Simulation summary

## ZrN (Fm-3m), on the lattice of NbN
LDA (VWN) results
remark: doubtful
avg. Fermi velocity vF: 11.41 10⁵ m/s

## InGaP2 (P3m1)
GFN1-xTB (tight binding) results
remark: without LO-TO splitting
highest-frequency Γ mode without LO–TO splitting: 341 cm^-1
measured: InGaP2 (alloy, F-43m): highest zone-centre phonon = 372 cm⁻¹ (infrared transmission)

## Bi2OTe2 (P4/nmm, No. 129), on the lattice of Bi2OSe2
PBE+D3(BJ) results
single-crystal elastic constant C11: 159.2 GPa
single-crystal elastic constant C12: 112.0 GPa
single-crystal elastic constant C13: 93.03 GPa
single-crystal elastic constant C33: 87.94 GPa
single-crystal elastic constant C44: 0.13 GPa

## InSbNAs (P3m1)
PBEsol results
single-crystal elastic constant C44: 24.17 GPa
Hill-averaged Poisson ratio: 0.371
polycrystalline P-wave velocity: 4.054 km/s
aggregate shear-wave velocity VS: 1.835 km/s
elastic Debye temperature θD: 218.9 K

## W3Ru2Si10 (C2/m, No. 12)
r2SCAN results
volume per atom: 13.3 Å^3/atom

## Mg4AsI5 (I4/mmm, No. 139)
PBE0@PBE results
calculated electronic band gap: 2.49 eV

## ordered Sc0.8In0.2N (C2/m, No. 12)
PET-MAD-S 1.6 (machine-learned potential) results
bulk elastic modulus: 189 GPa

## HfO2 (P42/nmc), -1.5% biaxial strain in the (110) plane
revPBE results
volume per atom: 11.3 Å^3/atom
measured: unstrained HfO2 (P21/c): volume = 11.53 Å³/atom (diffraction)

## LaScTa2O8 (I-4, No. 82)
PBE results
calculated direct gap Eg,dir: 3.872 eV

## Y5Bi3 (P63/mcm, No. 193)
PET-OMAD-S (machine-learned potential) results
Hill shear modulus: 33.91 GPa
Hill-averaged Young's modulus: 85.45 GPa
single-crystal elastic constant C11: 112.9 GPa
single-crystal elastic constant C12: 45.46 GPa
single-crystal elastic constant C13: 27.08 GPa
single-crystal elastic constant C33: 110.4 GPa

## PtS2 (platinum(IV) sulfide) (P63mc, No. 186)
r2SCAN results
calculated electronic band gap: 0.76 eV
measured: PtS2 (P-3m1): band gap = 0.7 eV (powder, quoted from Hulliger)

## LaAgTa2O7 (I-4m2, No. 119)
PBE results
volume per atom: 15.2 Å^3/atom

## ordered InP0.25As0.75 (I212121, No. 24)
PW91 results
remark: doubtful: it includes the strain energy of another functional's geometry
E_form: -0.23 eV atom⁻¹

## CoPd2Pt (P2/m)
EAM (force field) results
bulk elastic modulus: 246 GPa

## NbSiCSn (R3m, No. 160)
r2SCAN+rVV10 results
theoretical density: 6.269 g cm⁻³
mean distance to the closest neighbouring atom: 2.151 angstrom
unit cell dimension a: 3.151 angstrom
lattice constant c: 46.54 angstrom
avg. 1NN shell distance (Nb site): 2.702 angstrom

## SnPbSe2 (Pmn21, No. 31)
SevenNet-0 (machine-learned potential) results
remark: doubtful: it includes the strain energy of another functional's geometry
E_form: -0.49 eV atom⁻¹

## MnFe2Pt4Ni5 (Pmmm), +1% uniaxial strain along [100]
PBEsol results
electronic density of states near the Fermi level (within about 0.4 eV): 0.879 states/eV per atom
spin polarization near EF: -31.72 %
maximum local spin moment: 3.409 μ_B
strain energy: 0.738 meV per atom
uniaxial normal stress (compression negative): 1.887 GPa

## TiIrSi (Pnma, No. 62)
PBE results
electronic density of states near the Fermi level (within about 0.4 eV): 0.640 states/eV per atom

## Pt3PdGe2Si2 (Pm), +1.5% biaxial strain in the (010) plane
PET-MAD-S 1.6 (machine-learned potential) results
strain energy: 3.351 meV per atom
mean biaxial stress (tension positive): 2.323 GPa

## In4PAs2Sb (Amm2), +1.6% uniaxial strain along [010]
PBE results
strain energy: 1.566 meV per atom
uniaxial normal stress (compression negative): 1.022 GPa

## zinc-blende InP (F-43m)
PBE results
volume per atom: 26.4 Å^3/atom
measured: volume = 25.27 Å³/atom (diffraction)

## Y2Al3BN6 (P3m1, No. 156)
LDA results
calculated direct gap Eg,dir: 1.997 eV

## B20 ruthenium monosilicide
CHGNet 0.3.0 (machine-learned potential) results
volume per atom: 13.1 Å^3/atom

## TaWMo (P3m1, No. 156)
PBE results
volume per atom: 17.2 Å^3/atom

## SrCd2As2 (P-3m1, No. 164)
r2SCAN results
E_form: -0.79 eV atom⁻¹

## Ta2O5 (tantala) (Cmmm, No. 65), +1.6% uniaxial strain along [010]
PBEsol results
volume per atom: 13.9 Å^3/atom
measured: unstrained Ta2O5 (Pmmm): volume = 12.73 Å³/atom (diffraction)

## Ta2MoN3 (P-6, No. 174)
MACE-MPA-0 (machine-learned potential) results
Hill shear modulus: 68.50 GPa
Hill-averaged Young's modulus: 190.6 GPa
single-crystal elastic constant C11: 380.2 GPa
single-crystal elastic constant C12: 297.7 GPa
single-crystal elastic constant C13: 205.5 GPa
single-crystal elastic constant C33: 447.3 GPa

## Bi2Sb2Se3Te3 (R3m, No. 160), +1% uniaxial strain along [11-20]
PET-OMAD-S+D3(BJ) (machine-learned potential) results
strain energy: 0.309 meV per atom
uniaxial normal stress (compression negative): 0.361 GPa

## Ge2SeTe (R-3m)
GW (G0W0 from PBE) results
calculated direct gap Eg,dir: 0.192 eV

## TaNSe (P21/c, No. 14)
PBEsol results
lowest optical-branch frequency at the BZ center (negative for an imaginary mode): 89.84 cm^-1

## La4Y2O9 (C2/m, No. 12), -0.75% biaxial strain in the (001) plane
r2SCAN results
me*: 1.25 m₀

## TaMoSe4 (Pmmn, No. 59), -1.5% biaxial strain in the (010) plane
PBE+D3(BJ) results
maximum distance from Mo to its first-shell neighbors: 2.544 angstrom
perpendicular strain ε⊥ along the (010) normal: 0.729 %